ScGeO2N [C2/m], (001)-oriented surface by r2SCAN => ionization potential (same functional as the slab calculation) 6.72 eV, EA (slab functional) 3.20 eV
BiAlTeO6 [P312], (0001)-oriented surface by r2SCAN+rVV10 => ionization potential (same functional as the slab calculation) 5.25 eV, EA (slab functional) 2.15 eV
YBiO2S [P3m1], (11-20)-oriented surface, against: water by r2SCAN+rVV10 => ionization potential (same functional as the slab calculation) 4.63 eV, EA (slab functional) 1.87 eV
ScGaN2 (scandium gallium nitride) [Pmc21], (110)-oriented surface by r2SCAN => ionization potential (same functional as the slab calculation) 4.79 eV, EA (slab functional) 1.89 eV
LiTl2InCl6 (lithium thallium indium chloride) [Fm-3m], (110)-oriented surface, against: GaAs by r2SCAN+rVV10 => ionization potential (same functional as the slab calculation) 7.80 eV, EA (slab functional) 4.16 eV
wurtzite gallium(III) nitride, (10-10)-oriented surface by r2SCAN => ionization potential (same functional as the slab calculation) 5.97 eV, EA (slab functional) 3.61 eV; vs expt.: electron affinity = 4.06 eV ((10-10) face, scanning tunnelling spectroscopy in vacuum); GaN (P63mc): ionisation energy = 7.5 eV (p-type; sum of electron affinity and band gap)
WTeSe [P-3m1], (0001)-oriented surface by r2SCAN+rVV10 => ionization potential (same functional as the slab calculation) 5.06 eV, EA (slab functional) 4.25 eV
stannite Cu2ZnSiTe4, (001)-oriented surface, against: TiO2 by r2SCAN+rVV10 => ionization potential (same functional as the slab calculation) 4.46 eV, EA (slab functional) 3.96 eV
AgCuI2 (silver copper iodide) [P3m1], (11-20)-oriented surface by r2SCAN+rVV10 => ionization potential (same functional as the slab calculation) 5.06 eV, EA (slab functional) 3.78 eV
BiCdO2Br [Amm2], (015) surface, against: water by r2SCAN+rVV10 => ionization potential (same functional as the slab calculation) 5.81 eV, EA (slab functional) 3.66 eV
ScAlO3 (scandium orthoaluminate) [R3c], (11-20)-oriented surface, against: InP by r2SCAN => ionization potential (same functional as the slab calculation) 7.33 eV, EA (slab functional) 2.07 eV
BiAsO4 [I41/a], (101) surface by r2SCAN+rVV10 => ionization potential (same functional as the slab calculation) 6.50 eV, EA (slab functional) 2.95 eV